triclinic ordered Ge2Te0.5Se0.5S2 (P1)
functional: PET-MAD-S 1.6 (machine-learned potential)
remark: doubtful: it relaxed to a cell whose proportions differ from the given one's by over 8%
energy of formation: -0.20 eV per atom

Sr3ZnO4 (I-42m)
functional: DD-RSH-CAM
calculated band gap: 5.04 eV

rhombohedral ordered Ga0.4Al0.6P0.4As0.6 (R3m)
functional: PET-MAD-S 1.6 (machine-learned potential)
remark: without LO-TO splitting
top optical phonon: 440 cm⁻¹

MgZnSe2 (P-4m2), 1 + 1 superlattice
functional: rSCAN
volume: 24.4 Å³ per atom

Ba2LiAuAs2 (P-6m2)
functional: PBEsol
elastic constant C33: 69.08 GPa
elastic constant C44: 29.68 GPa
Poisson's ratio (Hill average): 0.236
longitudinal speed of sound in a polycrystal: 3.720 km/s
transverse speed of sound in a polycrystal: 2.186 km/s
elastic Debye temperature: 242.5 K

orthorhombic NaC (Immm)
functional: HSE06
lattice constant a: 4.155 Å
lattice constant b: 5.401 Å
lattice constant c: 6.339 Å
density: 1.635 g/cm³
mean distance to the nearest neighbour: 1.922 Å
expt.: a = 4.189, b = 5.386, c = 6.401 Å (diffraction, on the paper's own axes); NaC (I41/acd): density = 1.575 g/cm³ (288 K)

LaMo2Ga2C (P4/mmm)
functional: vdW-DF3-opt2
calculated band gap: 0.00 eV

TiRhP (P-62m)
functional: WC
density of states within about 0.2 eV of the Fermi level: 0.572 states/eV per atom